C8H8N4O2 (P-1): calculated and measured properties

Volume: calculated: r²SCAN+rVV10 8.68 Å³/atom | expt.: 9.27 Å³/atom (295 K, diffraction)